Computed values

GGA-PBEsol predicts that AlN3Sc2 [C2/m, #12] has a lowest optical phonon at the zone centre (negative if imaginary) of 162.1 cm⁻¹.
GGA-PBEsol gives HfTe [I4_1md, #109] (shear strain of +4.5% between the [110] and [001] directions) a lowest optical phonon at the zone centre (negative if imaginary) of 95.62 cm⁻¹.
WC gives MgZn2O3 [P-3m1] a computed smallest direct gap of 1.884 eV. Experiment gives MgZn2O3 (alloy, P63mc) a band gap of 3.99 eV (film, optical transmission).
r²SCAN gives AuBaP [I4_1md, #109] (at the lattice parameters of BaAgP) a computed band gap of 0.00 eV.
r2SCAN+rVV10 gives HfScSn [P4/nmm, #129] a formation energy of -0.59 eV/atom.
HSE predicts that As5Ga4In2P [Pmm2, #25] (uniaxially strained by -2.4% along [001]) has a longest distance from Ga to its first shell of neighbours of 2.472 Å and a mean transverse strain of 0.792 %.
r²SCAN gives ordered Sc0.5In0.5N [P4/nmm, #129] a volume of 12.0 Å³/atom.
mBEEF gives Ba [Im-3m, #229] (+1.5% isotropic strain within the (001) plane) a density of states within about 0.2 eV of the Fermi level of 1.327 states/eV per atom, a mean Fermi velocity of 3.560 10⁵ m/s, an energy relative to the unstrained cell of 0.458 meV/atom and a mean in-plane stress, positive in tension of 0.161 GPa.